Computed values

- cadmium monosulfide (CdS) in P-3m1, point defect Sb_Cd, 1 out of 18: r2SCAN (remark: doubtful: it includes the strain energy of another functional's geometry) substitution energy 1.9 eV
- FeNi2 in I4/mmm: PBEsol density of states within about 0.4 eV of the Fermi level 1.005 states/eV per atom, spin polarisation near the Fermi level -40.81 %, largest spin moment on one atom 2.552 μB
- GaS in R-3m, sheet, 4 layers: HSE06 calculated band gap 2.6 eV; vs measured: GaS (3-layer polytype, R-3m): band gap 2.55 eV (film, room-temperature photoluminescence)
- Si2CGe (11-20) in R3m, 3.4 Å slab: LDA calculated band gap 0.6 eV